Simulation summary

GFN1-xTB (tight binding) predicts that 1T-TiS2 (-1% uniaxial strain along [11-20]) (remark: doubtful: it relaxed to a cell whose proportions differ from the given one's by over 8%) has an average volume per atom of 17.2 Å³/atom. Experimentally, unstrained TiS2 (P-3m1) has a volume of 18.96 Å³/atom (diffraction).

MACE-MPA-0 (machine-learned potential) predicts that Ba2AuInO4 (P4/mmm, No. 123) has an average volume per atom of 19.1 Å³/atom.

SevenNet-l3i5 (machine-learned potential) gives Mn2AlGe (I4mm) (+2% uniaxial strain along [110]) an average volume per atom of 14.3 Å³/atom.

DFT (r2SCAN) predicts that RbPSe3 (Immm, No. 71) has an average volume per atom of 31.8 Å³/atom. Experiment gives RbPSe3 (P3121) a volume of 29.22 Å³/atom (100 K, diffraction).

DFT (r2SCAN) gives CuHg2GaTe2S2 (C2, No. 5) an average volume per atom of 26.4 Å³/atom.

hybrid DFT (HSE06) gives Rh2AgIn (P4/mmm, No. 123) an average volume per atom of 16.0 Å³/atom.

DFT-PBEsol predicts that Ca3CoC4 (C2/m, No. 12) (-1% biaxial strain in the (100) plane) has an average volume per atom of 14.7 Å³/atom.

DFT (r2SCAN) predicts that PbCd3Te4 (Cm) has an average volume per atom of 35.9 Å³/atom.

rev-vdW-DF2 gives 2H-MoTe2 (P63/mmc) an average volume per atom of 25.6 Å³/atom. Measurements on MoTe2 (P63/mmc) find a volume of 24.96 Å³/atom (diffraction).

hybrid DFT (HSE06) gives Al3PAsSb (Cm, No. 8) an average volume per atom of 24.1 Å³/atom.

SevenNet-l3i5 (machine-learned potential) predicts that GaNbO4 (P2/c) has an average volume per atom of 11.1 Å³/atom. In the lab, GaNbO4 (C2) shows a volume of 12.59 Å³/atom (diffraction).

DFT (r2SCAN) predicts that NbNiSn (P63/mmc) has an average volume per atom of 16.3 Å³/atom.

PET-OMAD-S (machine-learned potential) gives AuInTe2 (P1, No. 1) (-1.6% biaxial strain in the (001) plane) an average volume per atom of 29.1 Å³/atom.

DFT-PBEsol predicts that B7N4P3 (I-4m2, No. 119) has an average volume per atom of 8.1 Å³/atom.

DFT-PBEsol predicts that CsRbZn2P2 (P-3m1) has an average volume per atom of 26.3 Å³/atom.

DFT (LDA) gives Co2RuSi2 (Fmmm, No. 69) an average volume per atom of 11.8 Å³/atom.